[HSE06@PBE] La4TeS3O4 [Cm, No. 8], biaxially strained by -0.5% in the (100) plane: theoretical minimum direct band gap = 2.719 eV
[SCAN] TaVO5 [P21/m], +2.25% shear strain between [100] and [010]: theoretical minimum direct band gap = 1.895 eV
[PBEsol] InAlO3 [R3c, No. 161], biaxially strained by +1% in the (10-10) plane: theoretical minimum direct band gap = 2.141 eV
[PBEsol] GaAlAs2 [R3m, No. 160], biaxially strained by -1.6% in the (0001) plane: theoretical minimum direct band gap = 1.036 eV
[PBEsol] LiBiO3 [R-3c, No. 167], biaxially strained by -2% in the (0001) plane: theoretical minimum direct band gap = 0.898 eV; vs measured: unstrained LiBiO3 (Pccn): band gap 1.63 eV
[HSE06@PBE] PbGeO2 [Cm]: theoretical minimum direct band gap = 2.405 eV
[HSE06@PBE] Sr2BiTaO6 [Pmm2]: theoretical minimum direct band gap = 3.262 eV
[optB88-vdW] BaPbZr2O6 [Pmm2], -3% biaxial strain in the (010) plane: theoretical minimum direct band gap = 3.649 eV
[PBE] Pb2ZrTiO6 [Amm2, No. 38]: theoretical minimum direct band gap = 2.324 eV
[HSE06@PBE] GaAlSb2 [Pmc2_1, No. 26], +5.4% shear deformation between [100] and [010]: theoretical minimum direct band gap = 0.748 eV
[LDA] InGaZnO4 [R3m, No. 160], under uniaxial strain of -3% in the [0001] direction: theoretical minimum direct band gap = 1.413 eV; vs measured: unstrained InGaZnO4 (R-3m): band gap 3.5 eV (single crystal)
[HSE06@PBE] Cd3ZnS2Se2 [Pm, No. 6], biaxially strained by +1.2% in the (001) plane: theoretical minimum direct band gap = 1.759 eV
[PBE+D3(BJ)] WS2 [P6_3/mmc, No. 194], biaxially strained by -2.4% in the (0001) plane: theoretical minimum direct band gap = 2.201 eV; vs measured: unstrained WS2 (P63/mmc): smallest direct gap 1.97 eV (spectroscopic ellipsometry)
[HSEsol] CdSnO3 [C2/m, No. 12]: theoretical minimum direct band gap = 2.172 eV; vs measured: CdSnO3 (Pnma): band gap 3.0 eV (powder)
[GW (G0W0 from PBE)] AlN [F-43m, No. 216]: theoretical minimum direct band gap = 5.770 eV; vs measured: AlN (F-43m): smallest direct gap 5.93 eV (film, spectroscopic ellipsometry)
[GW (G0W0 from PBE)] TeO2 [Pmc2_1, No. 26]: theoretical minimum direct band gap = 4.279 eV; vs measured: TeO2 (alpha-TeO2 (paratellurite), P41212): smallest direct gap 3.79 eV (powder, diffuse reflectance spectroscopy)
[revPBE] PbSnO2, isolated sheet, uniaxially strained by +1.5% along a shortest lattice vector: theoretical minimum direct band gap = 2.379 eV
[r2SCAN] InGaP2 [P3m1], +2% uniaxial strain along [0001], other dimensions held: theoretical minimum direct band gap = 0.916 eV; vs measured: unstrained Ga0.5In0.5P (alloy, F-43m): band gap 1.9 eV (298 K, direct, random alloy (disordered Ga/In))
[PBE0@PBE] Mo2S3Se [P2_1/m, No. 11], under uniaxial strain of +1.5% in the [010] direction: theoretical minimum direct band gap = 2.506 eV
[PBE] Zr2SiN4 [I-42d]: theoretical minimum direct band gap = 1.577 eV
[HSE06] anti-CdCl2-type Cs2O: theoretical minimum direct band gap = 2.525 eV; vs measured: smallest direct gap 2.2 eV (powder, 4.2 K, optical absorption)
[r2SCAN+rVV10] Tl4TiSnF12 [P-3m1, No. 164]: theoretical minimum direct band gap = 4.053 eV
[r2SCAN] Pb3ZrTi2O9 [Pmm2, No. 25], biaxially strained by +2% in the (001) plane: theoretical minimum direct band gap = 2.642 eV
[TASK] PbZnS2 [Cm, No. 8], biaxially strained by -0.75% in the (010) plane: theoretical minimum direct band gap = 2.710 eV